Q: What does DFT-LDA give for VTaSi4 in C2/m (remark: doubtful: the average over energy may be far from the value at the Fermi level itself, and can even change the other way)?
A: The density of states within about 0.2 eV of the Fermi level is 0.341 states/eV per atom.

Task: estimate the PBE+D3(BJ) result for GeSSe in P3m1 (+0.5% uniaxial strain along [1-100]).
Answer: lowest optical phonon at the zone centre (negative if imaginary) 147.5 cm⁻¹

Q: What does vdW-DF2 give for NbSeTe in P-6m2?
A: The bulk modulus is 32 GPa.

Task: estimate the WC result for a sheet of Mn4Se3Te (-0.75% uniaxial strain along a shortest lattice vector).
Answer: density of states within about 0.2 eV of the Fermi level 0.459 states/eV per atom, spin polarisation near the Fermi level 43.36 % and largest spin moment on one atom 1.527 μB

Q: What does WC give for VTaNbC₃ in P3m1 (remark: doubtful: it includes the strain energy of another functional's geometry)?
A: The formation energy is -0.57 eV per atom.

Q: What does GGA-PBEsol give for Li₂NbBiO₆ in R3 (remark: doubtful)?
A: The hole mass (harmonic mean over directions) is 2.518 m_e.

Q: What does GGA-PBE give for NbO₂Br in P4/mmm?
A: The calculated smallest direct gap is 1.477 eV.

Task: estimate the GGA-PBEsol result for cristobalite-type BAsO₄ (+0.75% biaxial strain in the (110) plane).
Answer: volume 11.7 Å³ per atom
As measured, unstrained BAsO4 (I-4) has a volume of 11.26 Å³/atom (diffraction).